triclinic Li3Te4TaO12 (P1), -2.25% (001) biaxial strain by HSE06@PBE => theoretical minimum direct energy gap 4.305 eV
NiB (P63/mmc) by PBE (remark: without LO-TO splitting) => ω_max(Γ) 1013 cm^-1
PbTi2ZrO6 (P4/mmm) by PBE => net spin moment 0.14 Bohr magnetons per atom
Cd2PbO4 (Pbam) by PBEsol => cell volume per atom 13.4 Å^3/atom
tetragonal GeLaYO4 (I4mm) by LDA => theoretical energy band gap 0.25 eV
willemite-II silicon nitride (I-43d), external pressure of 6 GPa by TPSS => theoretical minimum direct energy gap 4.367 eV [experiment: Si3N4 (c (cubic), Fd-3m) at ambient pressure: band gap 4.8 eV]
cubic Ba2YTaO6 (barium yttrium tantalate) (Fm-3m) by PBE => theoretical minimum direct energy gap 3.510 eV [experiment: band gap 4.6 eV (powder, diffuse reflectance)]
monoclinic Hg2TeS (Cm) by r²SCAN => theoretical energy band gap 0.00 eV
orthorhombic Co7Ru (Amm2) by PBE => length of lattice vector a 2.530 Å, unit-cell edge length b 8.137 Å, c-axis lattice parameter 8.739 Å, volumetric mass density 9.480 g/cm^3, mean distance to the closest neighbouring atom 2.463 Å, shortest Ru–X distance (X in the first shell) 2.530 Å
KLaHfRuO6 (F-43m) by WC => near-Fermi-level density of states (DOS, window half-width ≈ 0.2 eV) 0.290 states/eV per atom, spin polarization near EF -63.17 %, maximum site-projected spin moment 1.214 μB
Al3InP4 (P-43m), -0.5% biaxial strain in the (001) plane by PBEsol (remark: without LO-TO splitting) => ω_max(Γ) 427 cm^-1
rhombohedral NbTa3Li2Na2O12 (R3) by SevenNet-0 (machine-learned potential) => cell volume per atom 11.8 Å^3/atom
trigonal ZnCdS2 (P3m1), -4.5% (0001) biaxial strain by PBE => cell volume per atom 21.7 Å^3/atom
rhombohedral Zr6CN3 (R3), uniaxial strain ε = +1.5% along [0001] by PBE => length of lattice vector a 5.660 Å, c-axis lattice parameter 16.07 Å, volumetric mass density 6.720 g/cm^3, mean distance to the closest neighbouring atom 2.283 Å, shortest Zr–X distance (X in the first shell) 2.277 Å, maximum first-shell Zr–neighbour separation r_max 2.333 Å
cubic AlCuBe4 (F-43m), under biaxial strain of -4.5% in the (110) plane, other dimensions fixed by vdW-DF2 => near-Fermi-level density of states (DOS, window half-width ≈ 0.2 eV) 0.130 states/eV per atom
monoclinic Sc2YN3 (P21/m) by HSE06 => theoretical minimum direct energy gap 0.976 eV
CrCl3 (chromium trichloride), 2D sheet, lattice fixed to that of CrBr3 by MACE-MPA-0 (machine-learned potential) (remark: without LO-TO splitting) => ω_max(Γ) 319 cm^-1
triclinic GeSnSi4N8 (P1) by PBEsol (remark: doubtful) => mh* (harmonic average over directions) 1.287 m_0
orthorhombic GaNiPd2 (Pmm2) by PBE => cell volume per atom 14.1 Å^3/atom
trigonal Zn3CdO4 (P3m1) by PBE => cell volume per atom 13.5 Å^3/atom
wurtzite aluminum nitride (P63mc), +3.6% strain along the [11-20] axis, no transverse cell relaxation by PBE (remark: without LO-TO splitting) => ω_max(Γ) 685 cm^-1 [experiment: AlN (F-43m): highest zone-centre phonon 646 cm⁻¹ (film, infrared spectroscopic ellipsometry)]
trigonal CoRh (P3m1) by PBEsol => theoretical energy band gap 0.00 eV
tetragonal InAu2 (I4/mmm) by MACE-MPA-0 (machine-learned potential) => cell volume per atom 20.0 Å^3/atom
cubic perovskite lanthanum cobalt oxide by PBE (remark: doubtful) => maximum site-projected spin moment 1.279 μB
triclinic Sc3LuLa4O12 (P-1), uniaxial strain ε = +1% along [001] by PET-MAD-S 1.6 (machine-learned potential) => cell volume per atom 13.6 Å^3/atom
monoclinic NiCo2Al (P21/m) by PET-OMat-S (machine-learned potential) => formation energy from the elements -0.21 eV/atom
LuNi4Sn (F-43m), +1% biaxial strain in the (001) plane by CHGNet 0.3.0 (machine-learned potential) => cell volume per atom 14.2 Å^3/atom [experiment: unstrained LuNi4Sn (F-43m): volume 14.18 Å³/atom (diffraction)]
tetragonal AlIn2Lu (P4/mmm) by PW91 => bulk modulus 61 GPa
orthorhombic W2Nb (Fmmm) by LAK => near-Fermi-level density of states (DOS, window half-width ≈ 0.2 eV) 0.426 states/eV per atom, Fermi-surface average of vF 7.869 10⁵ m/s
rhombohedral TiPbN2 (R-3m), external pressure of 2 GPa by LDA => cell volume per atom 12.2 Å^3/atom
trigonal AlInYN3 (P3m1) by AM05 => average electron effective mass 0.43 m_0
rock-salt cesium fluoride by PBEsol => theoretical energy band gap 5.41 eV [experiment: band gap 9.8 eV (NaCl structure)]